Calculated properties

K2NaGdCl6 in Fm-3m / PBE+U / net magnetic moment: 0.70 μB/atom
TiRuO4 in P2_1/c, no. 14, at a pressure of 5 GPa / rSCAN / net magnetic moment: 0.00 μB/atom
SrRu2GeO6 in P4/mmm, no. 123, at a pressure of 2 GPa / revPBE (remark: doubtful) / net magnetic moment: 0.34 μB/atom
V2S3O10 in C2/c, no. 15 / PBE+U / net magnetic moment: 0.27 μB/atom
GdAuSb2 in P4/nmm / PBEsol / net magnetic moment: 1.72 μB/atom
TiBiFe2O6 in R3, no. 146 / PBE / net magnetic moment: 0.01 μB/atom
SrNi2AuGe in P4/nmm, no. 129 / PBE / net magnetic moment: 0.00 μB/atom
Ti4Ni7Ge6 in Im-3m, no. 229 / PBEsol / net magnetic moment: 0.00 μB/atom
CuSiN2 in I-42d, no. 122, at a pressure of 2.5 GPa / PBE / net magnetic moment: 0.24 μB/atom
CuCdZnO3 in Imm2 / PBE / net magnetic moment: 0.17 μB/atom
FeCoPdCu in Pmmm, no. 47 / LDA / net magnetic moment: 1.20 μB/atom
Sr2TiCrO6 in P4/mmm, -2.25% biaxial strain in the (001) plane, other dimensions held / PBE / net magnetic moment: 0.20 μB/atom
PbNiCl4 in C2/m, no. 12 / PBE / net magnetic moment: 0.33 μB/atom
beta-FeB in Pnma, no. 62, FM ordering / PBE / net magnetic moment: 0.58 μB/atom; vs observed: FeB (beta-FeB type, Pnma): saturation moment per atom = 0.55 μB (4 K, magnetometry)
Cu3Au-type PtNi3 / PBE / net magnetic moment: 0.59 μB/atom; vs observed: saturation moment per atom = 0.415 μB (Cu3Au type, 0 K, ordered state)
MnSe in Fm-3m / r2SCAN / net magnetic moment: 2.50 μB/atom